Compound; Space group; System; Functional; Remark; Result; experimental value
In₂Sb₄Te₉; -; two-dimensional structure; DFT-PBE; -; E_vac − E_CBM 4.69 eV; -
PbSiCSn; R3m; on the lattice of GeSiCSn; rev-vdW-DF2; -; near-Fermi-level density of states (DOS, window half-width ≈ 0.2 eV) 0.327 states/eV per atom; -
CoPd; R3̄m; -; DFT-PBE; -; "near-Fermi-level density of states (DOS, window half-width ≈ 0.2 eV) 1.163 states/eV per atom; mean Fermi speed 3.379 10⁵ m/s; spin polarization ratio near the Fermi energy -75.36 %; maximum local spin moment 1.958 μ_B"; CoPd (phase not stated): ordered moment 2 μB (for Co, neutron diffraction)
alpha-B; R-3m; -2.4% biaxial strain in the (10-10) plane; hybrid DFT (HSE06); -; calculated Eg (direct) 2.354 eV; B (amorphous): smallest direct gap 2.08 eV (298 K, onset of direct absorption, tentative assignment, 0.37 um film, optical absorption)
alpha-cristobalite GeO₂; -; under biaxial strain of -1.6% in the (110) plane; DFT-PBEsol; -; mean atomic volume 14.5 A^3/atom; unstrained GeO2 (P42/mnm): volume 9.20 Å³/atom (diffraction)
LaSi₂Ti; Pmn2₁; under biaxial strain of -0.5% in the (001) plane; DFT-PBE; -; mean atomic volume 19.7 A^3/atom; -
AgLaO₂; R3̄m; at p = 10 GPa; DFT (r2SCAN); without LO-TO splitting; highest optical phonon frequency at Γ 640 cm-1; -
AgCuGa₂Se₄; I4̄; -; DFT-PBE; doubtful: the gap is so narrow that the bands may be crossed or inverted; calculated Eg 0.14 eV; -
HfRu₂Sc; P4/mmm; -; PET-MAD-S 1.6 (machine-learned potential); -; mean atomic volume 16.7 A^3/atom; -
HfLi₂O₆W; R3; -3% strain applied along the [0001] axis; DFT-PBE; -; mean atomic volume 10.8 A^3/atom; -
WZ AlAs; -; -; MACE-MPA-0 (machine-learned potential); -; single-crystal elastic constant C44 29.12 GPa; -
C₃N₃Nb₄V₂; P3m1; -; PET-OMat-S (machine-learned potential); -; "single-crystal elastic constant C44 107.3 GPa; Hill-averaged Poisson ratio 0.318; longitudinal wave velocity of the polycrystalline aggregate 7.595 km s⁻¹; polycrystalline transverse sound velocity 3.924 km s⁻¹; θD from the mean sound velocity 596.7 K"; -
AsNa; F4̄3m; -; PET-OMat-S (machine-learned potential); -; mean atomic volume 39.6 A^3/atom; -
CoMn₂Ni; C2/m; at p = 7.5 GPa; DFT-PBEsol; -; mean atomic volume 9.9 A^3/atom; -
rock-salt BaTe; Fm-3m; +1.2% uniaxial strain along [001]; DFT-PBE; -; "lowest optical phonon frequency at Γ (imaginary shown as negative) 79.51 cm-1; average high-frequency dielectric constant 5.947; mean long-wavelength refractive index 2.439"; "unstrained BaTe (cubic, Fm-3m): refractive index 2.44 (at 589 nm, 298 K); unstrained BaTe (rock-salt, Fm-3m): electronic permittivity 5.66"
InO₄ScZn; R3m; -; DFT-PBEsol; -; E_form -2.20 eV atom⁻¹; -